Calculated properties

| Formula | Space group | Case | Functional | Calculated min. direct gap [eV] | observed |
|---|---|---|---|---|---|
| ScTaO4 | P-4m2 | in the unit cell of AlTaO4 | LDA | 3.009 | - |
| ordered Mg0.5Zn0.5O | P3m1 | +2% (10-10) biaxial strain | HSE06@PBE | 3.301 | Mg0.5Zn0.5O (alloy, P63mc): band gap 4.5 eV (film) |